{"compound": "HgGaGeI", "space_group": "Pmma", "method": "HSE06+D3", "volume per atom [Å³/atom]": 31}
{"compound": "Ti9V15O56", "space_group": "R3", "method": "r2SCAN+U", "volume per atom [Å³/atom]": 16}
{"compound": "O₁₂V₅", "space_group": "P1̄, triclinic", "method": "r²SCAN", "volume per atom [Å³/atom]": 15}
{"compound": "BHgMo", "space_group": "Imma, orthorhombic", "method": "PBE0", "volume per atom [Å³/atom]": 14}
{"compound": "InNb₅Te₃", "space_group": "Cm, monoclinic", "method": "r2SCAN+rVV10", "volume per atom [Å³/atom]": 21}
{"compound": "Cs₂S₂₁Sc₁₈", "space_group": "P6̄2m, hexagonal", "method": "r2SCAN+rVV10", "volume per atom [Å³/atom]": 20}
{"compound": "C₆Co₂₁Si₂", "space_group": "Fm3̄m, cubic", "method": "GGA-PBEsol", "volume per atom [Å³/atom]": 9}
{"compound": "S₂SnTa", "space_group": "R3̄m, rhombohedral", "method": "GGA-PBEsol", "volume per atom [Å³/atom]": 21, "observed": "S2SnTa (P63/mmc): volume = 20.49 Å³/atom (diffraction)"}
{"compound": "Co₄Fe₃Zn", "space_group": "P4/mmm, tetragonal", "method": "r²SCAN", "volume per atom [Å³/atom]": 11}
{"compound": "Ba₂Fe₂O₈SrTi", "space_group": "P4/mmm, tetragonal", "method": "r2SCAN+U", "volume per atom [Å³/atom]": 13}
{"compound": "LiLa2LuSi2O8F2", "space_group": "P21", "method": "PBE0", "volume per atom [Å³/atom]": 13}
{"compound": "AgI", "space_group": "I4/mmm, tetragonal", "method": "HSE06+D3", "volume per atom [Å³/atom]": 29, "observed": "AgI (P6mm): volume = 34.45 Å³/atom (diffraction)"}
{"compound": "B₁₀SbTa₁₀", "space_group": "Cmmm, orthorhombic", "method": "r2SCAN+rVV10", "volume per atom [Å³/atom]": 12}
{"compound": "BC₂Sc₂", "space_group": "I4/mmm, tetragonal", "method": "r²SCAN", "volume per atom [Å³/atom]": 12}
{"compound": "Ba₂O₅Sc₂", "space_group": "P4/mmm, tetragonal", "method": "r²SCAN", "volume per atom [Å³/atom]": 16}
{"compound": "Cu₂F₂KLiO₁₀Si₄", "space_group": "P1̄, triclinic", "method": "r2SCAN+U", "volume per atom [Å³/atom]": 12}
{"compound": "AgAuO₂Pb", "space_group": "C2/c, monoclinic", "method": "r²SCAN", "volume per atom [Å³/atom]": 18}
{"compound": "CsCuTe", "space_group": "P4/nmm, tetragonal", "method": "HSE06+D3", "volume per atom [Å³/atom]": 29}
{"compound": "BiNaO₄Ti", "space_group": "P2/c, monoclinic", "method": "r2SCAN+rVV10", "volume per atom [Å³/atom]": 13}
{"compound": "rock-salt BaSe", "method": "HSE06", "volume per atom [Å³/atom]": 37, "observed": "volume = 35.94 Å³/atom (diffraction)"}
{"compound": "Ag₂CaO₄Zr", "space_group": "P2/c, monoclinic", "method": "r²SCAN", "volume per atom [Å³/atom]": 16}
{"compound": "GaAl2As3", "space_group": "P3m1", "method": "r2SCAN+rVV10", "volume per atom [Å³/atom]": 23}
{"compound": "CsCu₂S₄V", "space_group": "Ama2, orthorhombic", "method": "r2SCAN+rVV10", "volume per atom [Å³/atom]": 23}
{"compound": "Zr3Ta2Ga3C", "space_group": "Cmcm", "method": "r²SCAN", "volume per atom [Å³/atom]": 17}
{"compound": "Tl2ZrTeO6", "space_group": "R3", "method": "r²SCAN", "volume per atom [Å³/atom]": 18}
{"compound": "Co₁₂Ni₉Te₄", "space_group": "Pmm2, orthorhombic", "method": "r²SCAN", "volume per atom [Å³/atom]": 14}
{"compound": "Al₂CaSi₂", "space_group": "P3̄m1, trigonal", "method": "r²SCAN", "volume per atom [Å³/atom]": 21, "observed": "volume = 21.11 Å³/atom (diffraction)"}
{"compound": "Mg₂Ni₉Th", "space_group": "R3̄m, rhombohedral", "method": "r²SCAN", "volume per atom [Å³/atom]": 13}
{"compound": "Al₂GeTi", "space_group": "I4̄m2, tetragonal", "method": "LDA", "volume per atom [Å³/atom]": 15}
{"compound": "W2TeSe3", "space_group": "R3m", "method": "r²SCAN", "volume per atom [Å³/atom]": 23}
{"compound": "NbRhSi", "space_group": "Pnma, orthorhombic", "method": "revTPSS", "volume per atom [Å³/atom]": 14, "observed": "volume = 14.48 Å³/atom (diffraction)"}
{"compound": "BCu₁₁Hg₆Sn₅Te₂₄Zn", "space_group": "P1, triclinic", "method": "HSEsol", "volume per atom [Å³/atom]": 29}